How well do first-principles methods describe langasite-type Ca3Ga3TaSi2O14?

Volume: calculated: DFT-PBE 12.75 Å³/atom; DFT-PBEsol 12.24 Å³/atom; rev-vdW-DF2 12.44 Å³/atom; PBE0 12.39 Å³/atom; SCAN 12.23 Å³/atom; PBE+D3 12.43 Å³/atom; HSE06+D3 12.05 Å³/atom; DFT (LDA) 11.8 Å³/atom; vdW-DF2 13.22 Å³/atom; MACE-MPA-0 (machine-learned potential) 12.79 Å³/atom; rVV10 12.71 Å³/atom; B3LYP 12.73 Å³/atom; DFT-HSE06 12.4 Å³/atom; DFT-r2SCAN 12.31 Å³/atom | experiment: 12.35 Å³/atom (diffraction); 12.34 Å³/atom (293 K, diffraction)
C11: calculated: DFT-r2SCAN 160 GPa; DFT-HSE06 157 GPa; r2SCANh 164 GPa; PBE0 157 GPa; r2SCAN+D4 164 GPa; DFT (LDA) 163 GPa; optB88-vdW 153 GPa; DFT-PBEsol 150 GPa; HSE06+D3 164 GPa; vdW-DF3-opt2 153 GPa; SCAN 166 GPa; BEEF-vdW 144 GPa; r2SCAN0 168 GPa; revTPSS 149 GPa | experiment: 152 GPa (langasite type, single crystal, 298 K, resonance-antiresonance); 159.8 GPa (4.2 K, ultrasonic pulse-echo); 156.3 GPa (impedance and pulse-echo)
Density: calculated: r2SCAN+rVV10 4.69 g/cm³; r2SCANh 4.66 g/cm³; DFT-HSE06 4.6 g/cm³; DFT-r2SCAN 4.63 g/cm³ | experiment: 4.63 g/cm³ (langasite type, single crystal, 298 K)
C12: calculated: DFT (LDA) 86.2 GPa; LAK 78 GPa; DFT-PBEsol 76.2 GPa; r2SCAN+D3 80.7 GPa; DFT-HSE06 73.5 GPa; r2SCAN+D4 80.2 GPa; PBE+D3 73.3 GPa; vdW-DF3-opt2 75.9 GPa; r2SCANh 78.6 GPa; HSE06+D3 80.1 GPa; DFT-r2SCAN 77.6 GPa; optB86b-vdW 75.4 GPa; PBE0 74.1 GPa; SCAN 84.3 GPa | experiment: 74.6 GPa (296 K, at constant electric field); 75.2 GPa (impedance and pulse-echo); 83.15 GPa (4.2 K, ultrasonic pulse-echo)
Lattice constant c: calculated: revPBE+D3 5.003 Å; MS2 4.987 Å; r2SCAN+D4 4.968 Å; AM05 4.981 Å; RPBE 5.07 Å; rVV10 5.03 Å; rev-vdW-DF2 4.999 Å; DFT-r2SCAN 4.978 Å; DFT-PBEsol 4.972 Å; optB88-vdW 5.004 Å; DFT (LDA) 4.92 Å; DFT-HSE06 4.981 Å; PBE0 4.98 Å; DFT-PBE 5.023 Å | experiment: 4.985 Å (single crystal, 293 K, single-crystal X-ray diffraction); 4.983 Å (single crystal, single-crystal X-ray diffraction)